First-principles data

[PBE+D3(BJ)] VOCl [Pmmn], sheet, 2 layers: average distance from each atom to its closest neighbor = 2.081 Å, geometric thickness (center to center of the outermost atoms) = 13.06 Å, average spacing between adjacent layers = 7.864 Å
[PBE+D3(BJ)] MgZnBr4 [C2/m], sheet, 2 layers: E_vac − E_CBM = 3.64 eV
[DFT-LDA] Mo2S2SeTe [P3m1], neutral Te-on-Mo antisite (next to 6 S), 24-atom cell, from the pure elements: ΔEf = 5.49 eV
[GGA-PBE] Cd3Hg2Zn2Te7 [R3m], substitutional Sb on the Te site (site 3 of 7), Sb doping level: 14.3% (remark: doubtful): total spin magnetic moment of the cell = 0.092 μ_B, max. atomic spin moment ms = 0.029 μ_B
[GGA-PBE] WIrO4 [I4_1md] (remark: doubtful): electronic density of states near the Fermi level (within about 0.4 eV) = 0.488 states/eV per atom
[rev-vdW-DF2] WMoO6 [Amm2], neutral W-on-Mo antisite, 32-atom cell, from the pure elements: ΔEf = -0.59 eV
[GGA-PBEsol] scandium diboride, thin (11-20)-oriented layer, ≈8 Å thick, Sc → Zr substitution at the outermost Sc sites: E_vac − EF = 3.86 eV
[GGA-PBEsol] GeIn2Te4, neutral vacant Te site (6-fold site) in a sheet, 28-atom supercell (remark: doubtful): E_vac − EF = 4.84 eV
[r²SCAN] CuTlSe2 [I-42d]: E_form = -0.30 eV atom⁻¹ [experimental value: formation enthalpy = -97.2 kJ/mol (298 K, EMF)]
[WC] LaNdH6 [R-3m], substitutional Y on the Nd site, 1 out of 4 (remark: doubtful): electronic density of states near the Fermi level (within about 0.4 eV) = 0.864 states/eV per atom, spin polarization near the Fermi level = 97.30 %
[DFT-LDA] cubic BaZrO3 [Pm-3m]: unit cell dimension a = 4.161 Å, theoretical density = 6.375 g/cc, average distance from each atom to its closest neighbor = 2.253 Å, Zr–neighbour distance averaged over the 6 closest atoms = 2.080 Å [experimental value: a = 4.17 Å (perovskite), density = 6.26 g/cm³ (cubic, theoretical density)]
[vdW-DF-C09] LaY [P-6m2], (11-20) surface, 10.7 Å film: calculated E_gap = 0.00 eV [experimental value: bulk LaY (phase not stated): band gap = 0 eV (a metal, no gap)]
[rev-vdW-DF2] BiSb3Se6, substitutional Sn on the Sb site (site 1 of 3) in a sheet, 1 out of 6 (remark: doubtful): E_vac − EF = 5.41 eV
[DFT-LDA] Hg2Zn3SeTe4 [Imm2], (010) surface, 6.5 Å film: E_vac − E_CBM = 4.30 eV
[DFT-LDA] WSeS [P-6m2], Bi substituting for S (site 2 of 2), 1 in 12 (remark: doubtful): total spin magnetic moment of the cell = 0.001 μ_B, max. atomic spin moment ms = 0.000 μ_B
[DFT-LDA] ordered GaTe0.5S0.5, freestanding sheet (remark: doubtful): E_vac − E_CBM = 3.96 eV
[GGA-PBEsol] SnSi4C3Ge2 [Cm], neutral vacant C site (next to 4 Si), 30-atom simulation cell, with respect to the elemental phases (remark: doubtful): ΔEf = -1.76 eV
[r²SCAN] ZrTi2 [P-6m2]: unit cell dimension a = 4.733 Å, c-axis length = 2.929 Å, theoretical density = 5.464 g/cc, average distance from each atom to its closest neighbor = 2.798 Å, Ti–neighbour distance averaged over the 11 closest atoms = 3.019 Å
[GGA-PBE] PtNiSi2(100) [Pmn2_1], 3.5 Å slab: average distance from each atom to its closest neighbor = 2.249 Å, film thickness (nucleus to nucleus) = 1.800 Å, shortest interatomic distance d_min = 2.202 Å
[GGA-PBEsol] α-iron(110), 9.8 Å slab: surface energy = 2.92 J m-2 [experimental value: Fe (Im-3m): mean surface energy = 1.95 J/m²]
[GGA-PBE] niobium arsenide(110) [I4_1md], 4.9 Å slab: E_vac − EF = 4.62 eV
[GGA-PBE] RuAl2(100) [I4/mmm], 4.7 Å slab: calculated E_gap = 0.00 eV [experimental value: bulk RuAl2 (Fddd): band gap = 0.3 eV (polycrystal, 95% dense, Arrhenius fit of resistivity above 500 K)]
[HSE] chalcopyrite zinc tin arsenide(110), 10.3 Å slab: ionization potential = 5.24 eV
[mBJ] Cd2TiSnO6 [R3]: calculated E_gap = 3.87 eV